Task: estimate the DFT (LDA) result for θ-TaN (P-6m2) (at 6 GPa).
Answer: mean density of states in a window of roughly ±0.2 eV centred on E_F 0.037 states/eV per atom

Task: estimate the DFT-r2SCAN result for TaRe (Cmmm).
Answer: mean density of states in a window of roughly ±0.2 eV centred on E_F 0.463 states/eV per atom and average Fermi velocity 7.163 10⁵ m/s

Q: What does DFT (LDA) give for an atomically thin sheet of CrTe2 (uniaxial strain ε_xx = +1.6%, x ∥ shortest lattice vector)?
A: The mean density of states in a window of roughly ±0.2 eV centred on E_F is 0.635 states/eV per atom, the spin polarization near E_F is 71.54 %, the maximum site-projected spin moment is 2.962 μB, the strain energy is 1.454 meV atom⁻¹ and the σ_2D (uniaxial, tensile positive) is 0.738 N/m.

Q: What does DFT-PBEsol give for FeCrGe (P63/mmc)?
A: The mean density of states in a window of roughly ±0.2 eV centred on E_F is 0.840 states/eV per atom, the spin polarization near E_F is 19.30 % and the maximum site-projected spin moment is 2.015 μB.

Q: What does BLYP give for MnFeNi6 (P4/mmm)?
A: The mean density of states in a window of roughly ±0.2 eV centred on E_F is 0.716 states/eV per atom, the spin polarization near E_F is -40.14 % and the maximum site-projected spin moment is 3.391 μB.

Task: estimate the DFT-PBEsol result for MgAg2Cd (Fm-3m).
Answer: mean density of states in a window of roughly ±0.2 eV centred on E_F 0.261 states/eV per atom, average Fermi velocity 13.77 10⁵ m/s, Voigt–Reuss–Hill shear modulus 24.66 GPa, aggregate Young's modulus Y (VRH) 67.50 GPa, single-crystal elastic constant C11 92.98 GPa and single-crystal elastic constant C12 81.92 GPa

Q: What does DFT (LDA) give for PdCo2Si6 (P-3m1) (-3% biaxial strain in the (10-10) plane)?
A: The mean density of states in a window of roughly ±0.2 eV centred on E_F is 0.266 states/eV per atom, the strain energy is 14.15 meV atom⁻¹ and the mean in-plane stress σ_∥ (positive = tensile) is -5.413 GPa.

Task: estimate the DFT-PBE result for Cr4TiCN4 (P3m1) (remark: doubtful).
Answer: mean density of states in a window of roughly ±0.2 eV centred on E_F 0.624 states/eV per atom

Task: estimate the DFT-PBEsol result for PtNi3Ge4 (Cmmm).
Answer: mean density of states in a window of roughly ±0.2 eV centred on E_F 0.495 states/eV per atom

Task: estimate the DFT-PBEsol result for cubic perovskite SrNbO3 (Pm-3m) (+2.4% uniaxial strain along [111], other dimensions held) (remark: doubtful).
Answer: mean density of states in a window of roughly ±0.2 eV centred on E_F 0.244 states/eV per atom

Q: What does DFT-PBE give for ReVS4 (P-6m2)?
A: The mean density of states in a window of roughly ±0.2 eV centred on E_F is 0.887 states/eV per atom.

Q: What does DFT-PBE give for B2 NiAl (in the unit cell of IrAl)?
A: The mean density of states in a window of roughly ±0.2 eV centred on E_F is 0.477 states/eV per atom, the average Fermi velocity is 6.503 10⁵ m/s, the Voigt–Reuss–Hill shear modulus is 47.31 GPa, the aggregate Young's modulus Y (VRH) is 120.2 GPa, the single-crystal elastic constant C11 is 120.6 GPa and the single-crystal elastic constant C12 is 70.79 GPa.
Experimentally, unstrained NiAl (B2, Pm-3m) has a shear modulus of 71.5 GPa (298 K). Experimentally, unstrained NiAl (Pm-3m) has a Young's modulus of 195 GPa (single crystal, scanning acoustic microscopy and depth-sensing indentation), a C11 of 204.6 GPa (single crystal) and a C12 of 135.4 GPa (single crystal).

Task: estimate the DFT-r2SCAN result for B2 CoAl (Pm-3m) (pressure: 2.5 GPa).
Answer: mean density of states in a window of roughly ±0.2 eV centred on E_F 0.337 states/eV per atom and m.p. 2484 K
Experiment gives CoAl (Pm-3m) at ambient pressure a melting point of 1946 K (differential thermal analysis).

Q: What does DFT-r2SCAN give for an atomically thin sheet of NiFePBr (uniaxial strain ε_yy = +0.8%, y in-plane and ⊥ shortest lattice vector)?
A: The mean density of states in a window of roughly ±0.2 eV centred on E_F is 0.534 states/eV per atom, the strain energy is 0.524 meV atom⁻¹ and the σ_2D (uniaxial, tensile positive) is 0.542 N/m.

Q: What does PBE+D3(BJ) give for HfMoSe4 (P2/m)?
A: The mean density of states in a window of roughly ±0.2 eV centred on E_F is 0.583 states/eV per atom.

Task: estimate the r2SCAN+rVV10 result for SrPbRu2O6 (I-42m).
Answer: mean density of states in a window of roughly ±0.2 eV centred on E_F 0.279 states/eV per atom, spin polarization near E_F -78.86 % and maximum site-projected spin moment 1.127 μB

Task: estimate the DFT (LDA) result for W3Mo (P2/m) (uniaxial [100] strain of -1.5%).
Answer: mean density of states in a window of roughly ±0.2 eV centred on E_F 0.501 states/eV per atom and longitudinal stress in uniaxial tension (+) or compression (−) -5.747 GPa

Q: What does DFT-r2SCAN give for MnFe (P4/mmm) (remark: doubtful)?
A: The mean density of states in a window of roughly ±0.2 eV centred on E_F is 1.398 states/eV per atom and the average Fermi velocity is 3.336 10⁵ m/s.

Task: estimate the DFT-PBEsol result for HgBi3 (I4/mmm) (remark: doubtful).
Answer: mean density of states in a window of roughly ±0.2 eV centred on E_F 0.536 states/eV per atom

Task: estimate the WC result for In2RuFeO6 (R3) (remark: doubtful: the average over energy may be far from the value at the Fermi level itself, and can even change the other way).
Answer: mean density of states in a window of roughly ±0.2 eV centred on E_F 0.712 states/eV per atom and spin polarization near E_F 9.31 %

Task: estimate the DFT-PBEsol result for an atomically thin sheet of CoPd5Br2 (in the unit cell of CoPd5I2).
Answer: mean density of states in a window of roughly ±0.2 eV centred on E_F 1.233 states/eV per atom, spin polarization near E_F -57.77 % and maximum site-projected spin moment 2.315 μB

Task: estimate the r2SCAN+rVV10 result for CdSnSe2 (P-6m2).
Answer: mean density of states in a window of roughly ±0.2 eV centred on E_F 0.198 states/eV per atom

Q: What does DFT-PBE give for hexagonal close-packed Ti?
A: The mean density of states in a window of roughly ±0.2 eV centred on E_F is 1.084 states/eV per atom.

Q: What does DFT-r2SCAN give for tetragonal SnP ((001) plane strained biaxially by -3%)?
A: The mean density of states in a window of roughly ±0.2 eV centred on E_F is 0.221 states/eV per atom and the average Fermi velocity is 14.51 10⁵ m/s.

Task: estimate the revPBE result for TaNb3N4 (R-3m) (at 4.5 GPa).
Answer: mean density of states in a window of roughly ±0.2 eV centred on E_F 0.434 states/eV per atom

Q: What does WC give for NaIn2 (I4/mmm)?
A: The mean density of states in a window of roughly ±0.2 eV centred on E_F is 0.320 states/eV per atom and the average Fermi velocity is 9.190 10⁵ m/s.

Task: estimate the BLYP result for MnZn (Pm-3m).
Answer: mean density of states in a window of roughly ±0.2 eV centred on E_F 0.622 states/eV per atom, average Fermi velocity 3.034 10⁵ m/s, spin polarization near E_F -6.26 % and maximum site-projected spin moment 3.029 μB
Measurements on Mn0.50Zn0.50 (alloy, β1, CsCl type, Pm-3m) find an ordered moment of 3.4 μB (for Mn, canted, total Mn moment, neutron diffraction).

Task: estimate the DFT (LDA) result for Nb4Se3 (R-3m).
Answer: mean density of states in a window of roughly ±0.2 eV centred on E_F 0.828 states/eV per atom

Task: estimate the DFT-PBEsol result for W4CoNi (R-3m) (pressure: 6 GPa).
Answer: mean density of states in a window of roughly ±0.2 eV centred on E_F 1.087 states/eV per atom, spin polarization near E_F -4.31 % and maximum site-projected spin moment 0.558 μB

Q: What does DFT-r2SCAN give for Mo3Ga (Pm-3n) (on the lattice of V3Ga)?
A: The mean density of states in a window of roughly ±0.2 eV centred on E_F is 0.342 states/eV per atom.

Q: What does SCAN give for Ti2YScO6 (P3m1) (pressure: 4.5 GPa)?
A: The mean density of states in a window of roughly ±0.2 eV centred on E_F is 0.370 states/eV per atom, the spin polarization near E_F is 99.99 % and the maximum site-projected spin moment is 0.947 μB.

Task: estimate the vdW-DF2 result for hcp Hf (P63/mmc).
Answer: mean density of states in a window of roughly ±0.2 eV centred on E_F 0.842 states/eV per atom